Li1 Na1 Ni1 P2 (Cmcm) by r²SCAN -> energy of formation -0.6 eV per atom
Mn4SnSb3 (P-6m2) by r²SCAN -> largest atomic moment 3.88 μB, magnetisation 0.98 T, size of the spin polarisation at Fermi level 12 %, lead of parallel spins over the best other order 21 meV per magnetic atom
sodium perrhenate (P4̄3m) by HSE06 -> computed least direct gap 6.00 eV
Li1 Sb1 Yb1 (F4̄3m) by r²SCAN -> volume 29 Å³ per atom
Ba2 Ge1 O6 Tc1 (Cmmm) by r²SCAN+rVV10 -> energy of formation -2.4 eV per atom
cesium tetrachlorochromate(II) (Cmce) by PBE -> density 3.26 g/cm³, energy above competing phases 26 meV/atom, cohesive energy 3.24 eV/atom
Ba1 C2 Cs2 O6 (R3̄m) by r²SCAN+rVV10 -> density 4.40 g/cm³, energy above competing phases 29 meV/atom, cohesive energy 5.46 eV/atom
Nb3 S2 Ta1 (P4mm) by r²SCAN+rVV10 -> energy of formation -0.8 eV per atom
EuZrS3 (Pnma) by r²SCAN -> computed least direct gap 0.06 eV [measured: optical gap = 1.09 eV (at an unstated temperature, by ultraviolet-visible-near-infrared spectroscopy)]
MnRuF5 (C2/c) by r²SCAN -> computed band gap 0.8 eV
Bi1 Ni3 (I4/mmm) by r²SCAN -> volume 16 Å³ per atom
Cr1 Cu2 Fe1 S4 (P1) by r²SCAN -> net moment 0.0 μB per atom
O11 Sb2 Te2 (C2/c) by diffusion Monte Carlo on cohesion (with LDA's fixed nodes) -> cohesive energy by diffusion Monte Carlo 3.67 eV per atom
Mn1 Na1 S6 V2 (C2/m) by r²SCAN -> largest atomic moment 2.65 μB, magnetisation 0.00 T, lead of parallel spins over the best other order -4 meV per magnetic atom
zirconium monochloride (P3̄m1) by PBEsol with the coupling to phonons -> Sommerfeld coefficient γ 7.54 mJ/(mol K²)
disilver fluoride (P4̄m2) by HSE06 -> volume 17 Å³ per atom [measured: Ag2F (P-3m1): volume = 14.56 Å³/atom (diffraction)]
KAu4In4 (I422) by r²SCAN -> density 9.07 g/cm³, cohesive energy 2.99 eV/atom, states at Fermi level 0.21 per eV per atom
Cu1 Li3 Mn4 O12 (Imm2) by r²SCAN -> density 4.52 g/cm³, energy above competing phases 245 meV/atom, cohesive energy 4.40 eV/atom, states at Fermi level 0.31 per eV per atom
Os3 Ta1 (P6₃/mmc) by PBE -> volume 15 Å³ per atom
FePaO4 (I41md) by r²SCAN+U -> net moment 0.0 μB per atom
Be2SiON2 (I-4m2) by r²SCAN -> energy of formation -1.9 eV per atom
Tl3BiS3 (R3m) by r²SCAN+rVV10 -> net moment 0.0 μB per atom
Mn4TaS8 (P3m1) by r²SCAN -> net moment 0.0 μB per atom
Cu2 S1 Se2 Si1 (Cc) by HSE06 -> energy of formation -0.5 eV per atom